{"formula": "Pb2RuTaO6", "sg": "P4/mmm", "case": "at 15 GPa", "xc": "HSEsol", "magnetic moment [μB per atom]": 0.10}
{"formula": "triclinic GeO12Se4Ti", "sg": "P-1", "xc": "MACE-MPA-0 (machine-learned potential)", "bulk modulus [GPa]": 25}
{"formula": "AgBiSe2", "sg": "R3m", "xc": "optPBE-vdW", "volume [Å³ per atom]": 32.2, "measured": "AgBiSe2 (R-3m): volume 24.77 Å³/atom (diffraction)"}
{"formula": "orthorhombic FeMnPtTi", "sg": "Pmmm", "case": "+1.2% uniaxial strain along [001]", "xc": "DFT-r2SCAN", "remark": "doubtful", "calculated band gap [eV]": 0.00}
{"formula": "TiVGe2Si2", "sg": "F222", "xc": "r²SCAN+SOC", "volume [Å³ per atom]": 14.1}
{"formula": "tetragonal FeS4V4", "sg": "I4/m", "xc": "mBEEF", "magnetic moment [μB per atom]": 0.18}
{"formula": "tetragonal Ge6PbSi", "sg": "I-4", "case": "-0.75% biaxial strain in the (110) plane", "xc": "DFT-r2SCAN", "volume [Å³ per atom]": 24.0}
{"formula": "cubic AlNiSn", "sg": "F-43m", "case": "on the lattice of NiAlGe", "xc": "MACE-MPA-0 (machine-learned potential)", "bulk modulus [GPa]": 207}
{"formula": "tetragonal C3Si5", "sg": "P-4m2", "xc": "TM", "calculated band gap [eV]": 0.00}
{"formula": "monoclinic Cl6RbTa", "sg": "C2/m", "xc": "BLYP+U", "remark": "doubtful", "electron effective mass [electron masses]": 1.79}
{"formula": "tetragonal Pt6TiY", "sg": "P4/mmm", "xc": "DFT-PBEsol", "volume [Å³ per atom]": 15.8}
{"formula": "tetragonal AgGdMg2", "sg": "I4/mmm", "xc": "MACE-MPA-0 (machine-learned potential)", "bulk modulus [GPa]": 50}
{"formula": "tetragonal Ca3HfMoO7", "sg": "I4mm", "xc": "WC", "density of states within about 0.4 eV of the Fermi level [states/eV per atom]": 0.248}
{"formula": "trigonal PtS6Zr2", "sg": "P-3m1", "xc": "r²SCAN+D3(BJ)", "density [g/cm³]": 4.953, "mean distance to the nearest neighbour [Å]": 2.503, "lattice constant a [Å]": 3.621, "lattice constant c [Å]": 16.83, "mean distance from the Zr site to its 6 nearest neighbours [Å]": 2.552}
{"formula": "PtCu3", "sg": "Pm-3m", "xc": "DFT-PBEsol", "lattice constant a [Å]": 3.668, "density [g/cm³]": 12.97, "mean distance to the nearest neighbour [Å]": 2.594, "measured": "a = 3.682 Å (ordered Cu3Au type)"}
{"formula": "CdSnTe2", "sg": "P4/mmm", "case": "on the lattice of PbSnTe2", "xc": "PET-OMat-S (machine-learned potential)", "bulk modulus [GPa]": 24}